Simulation summary

| Compound | Space group | System | measured | Method | Remark | Result |
|---|---|---|---|---|---|---|
| BaAu₂SiSe₄ | I222, #23 | - | - | LAK | - | electron band mass 0.29 m₀ |
| AlGaN2 | P3m1 | P3m1 order with 12% unlike pairs | - | DFT (PBEsol) | - | mean atomic volume 10.9 Å3/atom |
| Rh₄NiPdZn₆ | I4/mmm, #139 | - | - | MACE-MPA-0 (machine-learned potential) | - | E_form -0.41 eV atom⁻¹ |
| PdSi | Pm-3m, #221 | at 3 gigapascals | PdSi (Pnma) at ambient pressure: volume 14.51 Å³/atom (diffraction) | DFT-LDA | - | mean atomic volume 13.4 Å3/atom |
| In2BiSb | P21/m | +1.5% biaxial strain in the (100) plane, other dimensions held | - | HSE06 hybrid DFT | - | computed band gap 0.00 eV |
| Si₂S₃Se | Fmm2, #42 | at 12 gigapascals | - | r2SCAN+D3(BJ) | - | mean atomic volume 15.4 Å3/atom |
| C₃₀H₁₈ | C2/c, #15 | - | volume 10.65 Å³/atom (296 K, diffraction) | HSE06+D3 | - | mean atomic volume 10.3 Å3/atom |
| Ga₃B₄N₄P₃ | R3m, #160 | at 1.5 gigapascals | - | r2SCAN+rVV10 | - | average DOS within approximately ±0.4 eV of the Fermi level 0.089 states/eV per atom |
| LaPt₅ | R3m, #160 | - | - | PET-OMat-S (machine-learned potential) | - | E_form -0.60 eV atom⁻¹ |
| C₁₃H₁₇Cl₂N₅O₂Pt | P-1, #2 | - | - | BEEF-vdW | doubtful: it includes the strain energy of another functional's geometry | E_form -0.19 eV atom⁻¹ |
| Ta₃Mo₅ | P4/mmm, #123 | - | - | PET-OMAD-S (machine-learned potential) | - | lowest q = 0 optical phonon frequency ν_opt (minus sign if imaginary) 60.53 cm⁻¹ |
| C₈H₈BrNO₂ | P2₁, #4 | shear strain of +4.5% between the [100] and [010] directions | - | r2SCAN+D3(BJ) | - | computed band gap 2.61 eV |
| Ni₈N | Fm-3m, #225 | uniaxially strained by +0.5% along [001] | - | PBEsol+SOC | - | average DOS within approximately ±0.2 eV of the Fermi level 1.387 states/eV per atom; largest local magnetic moment (spin contribution) 0.601 Bohr magnetons; largest orbital moment magnitude on any atom 0.063 Bohr magnetons |
| PbTe | P6₃mc, #186 | lattice fixed to that of HgTe | unstrained PbTe (rocksalt, Fm-3m): smallest direct gap 0.32 eV (300 K) | WC | - | computed lowest direct band-gap energy E_dir 0.316 eV |
| CsMgBiBr₆ | P-31c, #163 | - | - | HSE06 hybrid DFT | - | electron band mass 1.04 m₀ |
| Cu₄NiSi₂S₇ | C2, #5 | - | - | DFT (PBEsol) | - | average DOS within approximately ±0.4 eV of the Fermi level 0.454 states/eV per atom; spin polarization around the Fermi energy -17.54 %; largest local magnetic moment (spin contribution) 0.688 Bohr magnetons |
| TlInSe | C2/m | +1.5% biaxial strain in the (001) plane, other dimensions held | - | DFT (PBEsol) | - | average DOS within approximately ±0.2 eV of the Fermi level 0.233 states/eV per atom; energy relative to the unstrained structure 1.613 meV per atom; mean in-plane stress (negative in compression) 0.845 GPa |
| LaCu4Sn2 | I4/mcm | - | - | DFT (PBEsol) | - | lowest q = 0 optical phonon frequency ν_opt (minus sign if imaginary) 64.00 cm⁻¹ |
| USb₂ | Pnma, #62 | - | USb2 (tetragonal anti-Cu2Sb type, P4/nmm): bulk modulus 68.7 GPa (300 K, powder X-ray diffraction in diamond anvil cell) | DFT (PBEsol) | - | bulk modulus B 79 GPa |
| TiSe₃ | Cmcm, #63 | (010)-plane biaxial strain: -1.2% | - | rev-vdW-DF2 | - | mean atomic volume 21.1 Å3/atom |
| Ca₂Zr₂N₅ | P4/mmm, #123 | - | - | SG4 | without LO-TO splitting | highest optical phonon frequency at Γ 760 cm⁻¹ |
| LaCoGe | P4/nmm, #129 | - | - | rVV10 | - | net magnetization 0.15 μB per atom |
| MnRuSi2 | P21 | - | - | DFT (PBEsol) | - | mean Ru-site bond distance (CN = 13) 2.633 Å |
| Ag₃AlGa₂S₆ | P31m, #157 | P31m-type order, 33% pairs of dissimilar atoms | - | rSCAN | doubtful: it includes the strain energy of another functional's geometry | E_form -0.63 eV atom⁻¹ |
| HfTi₃P₂ | I4mm, #107 | - | - | RPA@r2SCAN | - | E_form -1.07 eV atom⁻¹ |
| MgRuIrSn | F-43m | - | - | RPA@PBEsol | doubtful: it includes the strain energy of another functional's geometry | E_form -0.34 eV atom⁻¹ |
| BaPt₂Ge | P6₃/mmc, #194 | - | - | SevenNet-l3i5 (machine-learned potential) | - | elastic modulus C44 12.15 GPa; ν (Hill average) 0.398; longitudinal sound velocity vl (polycrystalline) 3.317 km s⁻¹; transverse wave speed cT in a polycrystalline solid 1.365 km s⁻¹; ΘD (elastic) 158.4 K |
| rhombohedral graphite (C) | - | uniaxially strained by -0.75% along [11-20] | - | DFT-LDA | - | energy relative to the unstrained structure 2.114 meV per atom; stress along the uniaxial loading direction (positive for tension) -8.319 GPa |
| Y₂Zr₂Rh₃ | R-3m, #166 | (0001)-plane biaxial strain: +1% | - | r2SCAN meta-GGA | - | a 4.642 Å; lattice constant c 24.12 Å; ρ_calc 7.401 g/cm3; ⟨dNN⟩ 2.824 Å; shortest Rh–X distance (X in the first shell) 2.753 Å; distance from Rh to its farthest first-shell neighbor 3.298 Å |
| Mn₂AlInN | P4/mmm, #123 | lattice fixed to that of Mn₂FeInN | - | DFT (PBEsol) | - | average DOS within approximately ±0.2 eV of the Fermi level 0.849 states/eV per atom; spin polarization around the Fermi energy -23.29 %; largest local magnetic moment (spin contribution) 1.220 Bohr magnetons; E_MAE (easy axis > 0) 0.028 meV per atom; magnetocrystalline anisotropy energy density (positive for an easy axis) 0.396 MJ/m³; atomic orbital magnetic moment (most magnetic element) 0.013 Bohr magnetons |
| TiFe₆Ge₄Si₂ | P6/mmm, #191 | - | - | DFT (PBEsol) | doubtful | mean atomic volume 12.4 Å3/atom |
| BaTaCoO₆ | P312, #149 | ↑↑↓ spin order | - | r2SCAN meta-GGA | - | net magnetization 0.07 μB per atom |